DFT results

CoCu2Al (R3m), (11-20) surface, 3.9 Å film by PET-OMat-S (machine-learned potential) → surface energy σ 1.63 J/m2
In3AlPAs3 (Pm), neutral In interstitial, 32-atom supercell by HSE06 hybrid DFT → calculated largest eigenvalue gap in the neighborhood of the Fermi level 0.528 eV, calculated energy gap between occupied and unoccupied states 0.000 eV
inverse Heusler Fe2CoAl, (110) surface plane, 9.9 Å thick by HSE06 hybrid DFT → calculated bandgap energy 0.00 eV
V2Nb3Ta2C7 (R3m) by r2SCAN+SOC → near-Fermi-level density of states (DOS, window half-width ≈ 0.4 eV) 0.407 states/eV per atom
LaAgGa2Al (I-4m2) by DFT (PBEsol) → calculated bandgap energy 0.00 eV
Cr3Si-type Mo3Si, Sb substituting for Si, substitution level 1/8 by HSE06 hybrid DFT (remark: doubtful: it includes the strain energy of another functional's geometry) → ΔE_sub 1.88 eV
Ni3V2O8 (Cmce), Pt substituting for Ni (site 2 of 2), substitution level 1/6 by HSE06 hybrid DFT (remark: doubtful: the cell isn't fully relaxed) → calculated largest eigenvalue gap in the neighborhood of the Fermi level 1.894 eV, calculated energy gap between occupied and unoccupied states 1.894 eV, total spin magnetic moment of the cell 10 μB, highest spin magnetic moment among all atomic sites 1.736 μB [observed: undoped Ni3V2O8 (Kagome staircase, Cmce): band gap 2.29 eV (single crystal, 300 K, optical absorption)]
Sb4Te3 (R-3m), Al substituting for Sb (6-fold site), 1 in 16 by mBEEF → calculated energy gap between occupied and unoccupied states 0.000 eV
Ni2Ge3O8 (C2/m), (110) surface, 9.8 Å film by vdW-DF2 → E_vac − E_CBM 5.84 eV
AgCu2PS4 (Pmn2_1) by HSE12 → calculated largest eigenvalue gap in the neighborhood of the Fermi level 2.933 eV, calculated energy gap between occupied and unoccupied states 2.933 eV
Sr4FeCo3N8 (Cm) by DFT-LDA (remark: doubtful: it includes the strain energy of another functional's geometry) → energy of mixing ΔE_mix (reference states: SrFeN2 and SrCoN2, both in space group Cmce) -8.483 meV per atom
In8PAs7 (R3m) by MACE-MPA-0 (machine-learned potential) → C44 18.45 GPa, isotropic Poisson ratio (VRH) 0.327, calculated Vickers hardness (empirical relation) 3.228 GPa
M'-YTaO4 (P2/c), Bi substituting for Ta, substitution level 1/4 by MACE-MPA-0+D3(BJ) (machine-learned potential) → ΔE_sub 7.59 eV
Sc5Pd2Au (I4/mcm) by r2SCAN-L → near-Fermi-level density of states (DOS, window half-width ≈ 0.4 eV) 1.151 states/eV per atom
Au2Al (Cmc2_1), (010) surface plane, 8.9 Å thick by HSE06 hybrid DFT → calculated bandgap energy 0.00 eV [observed: bulk Au2Al (phase not stated): band gap 0 eV (metallic, no gap)]
NaAgCd2In2S6 (Pm) by PET-MAD-S 1.6 (machine-learned potential) → incompressibility 49 GPa
BaSbSe2F (P2_1/c) by SevenNet-0+D3(BJ) (machine-learned potential) → formation enthalpy -1.77 eV/atom
Nb3ReSe8 (Cm), sheet, layer count 2 by mBEEF (remark: doubtful: a missing or small moment may come from starting with too little spin, or none) → electron work function 5.65 eV
HfV2O6 (C2/m) by HSE06 hybrid DFT → calculated largest eigenvalue gap in the neighborhood of the Fermi level 2.784 eV, calculated energy gap between occupied and unoccupied states 2.784 eV, highest spin magnetic moment among all atomic sites 0.790 μB
Sr6MgAg (I4/mmm) by DFT (PBEsol) → lowest zone-center optical phonon frequency (negative if imaginary) 40.42 cm-1
InAl2N2P (Cm), neutral N vacancy (site 3 of 4), 36-atom supercell by r2SCAN meta-GGA → avg. 1NN radial relaxation around the defect (+ outward, − inward) 0.089 Å, largest atomic shift in the host crystal 0.347 Å
NaTaN2 (I-42d) by PET-MAD-S 1.6 (machine-learned potential) (remark: without LO-TO splitting) → highest-frequency Γ mode without LO–TO splitting 883 cm-1
Hf2Zr3Se7Te3 (Cm), sheet, 2 layers by HSE06+D3(BJ) → calculated bandgap energy 0.35 eV
Sn2As2Te5 (P-3m1), Bi substituting for Te (next to 3 As), 1 in 20 by PET-MAD-S 1.6 (machine-learned potential) (remark: doubtful: it includes the strain energy of another functional's geometry) → ΔE_sub -0.02 eV